Computed values

According to rev-vdW-DF2, Pd4Au3Ag2Sn3 intermetallic (P-3m1) has a density of states within about 0.4 eV of the Fermi level of 0.407 states/eV per atom.
At the DFT-LDA level, Co (Fm-3m) (ferromagnetically ordered) shows a density of states within about 0.4 eV of the Fermi level of 1.305 states/eV per atom, a spin polarisation near the Fermi level of -37.76 % and a largest spin moment on one atom of 1.565 μB. Experiment gives Co (cubic close-packed (fcc), nanocrystalline, Fm-3m) an ordered moment of 1.8 μB (film, 21.6 nm, for Co, 300 K, SQUID magnetometry).
According to DFT (r2SCAN), the hafnium carbide Hf8C5 (R-3m) (biaxial ε_∥ = +1%, (0001) plane) has a density of states within about 0.4 eV of the Fermi level of 0.377 states/eV per atom, an energy relative to the unstrained cell of 3.891 meV/atom and a mean in-plane stress, positive in tension of 4.108 GPa.
At the revPBE level, the tantalum ruthenium sulfide TaRuS4 (P2_1/c) shows a density of states within about 0.4 eV of the Fermi level of 0.500 states/eV per atom.